Computed values

Calculations on LiBC2O6 (C2221) with hybrid DFT (HSE06) yield a theoretical minimum vertical gap between the valence and conduction bands of 8.06 eV. Calculations on K2BaSnTe4 (I-42m) with r2SCAN+rVV10 yield a formation energy per atom of -1.16 eV/atom. With DFT (r2SCAN), we obtain for Ta3NbOs4Ga2 (R-3m) a formation energy per atom of -0.30 eV/atom. Calculations on Hf2Re3Fe (P63/mmc) with DFT (r2SCAN) yield a net magnetic moment μ of 0.00 μ_B/atom. Calculations on OsAu2Be3 (P4/mmm) with DFT (r2SCAN) yield a G-modulus of 67 GPa and an elastic modulus of 179 GPa. With DFT (r2SCAN), we obtain for Sc3Zr2Ga3 (P63/mcm) a formation energy per atom of -0.56 eV/atom. With DFT (r2SCAN), we obtain for CeCuSi2 (Cmcm) a largest atomic magnetic moment of 0.88 Bohr magnetons, a spontaneous magnetization of 0.00 T, an abs((N_↑ − N_↓)/(N_↑ + N_↓)) at EF of 0.0 % and a FM stabilisation energy against the most favourable competing order of -9 meV per magnetic atom. With DFT-PBE, we obtain for Li4Sr3Ge2N6 (C2/m) a mean atomic volume of 13.2 A^3/atom. Experimentally, Li4Sr3Ge2N6 (C2/m) has a volume of 12.94 Å³/atom (diffraction).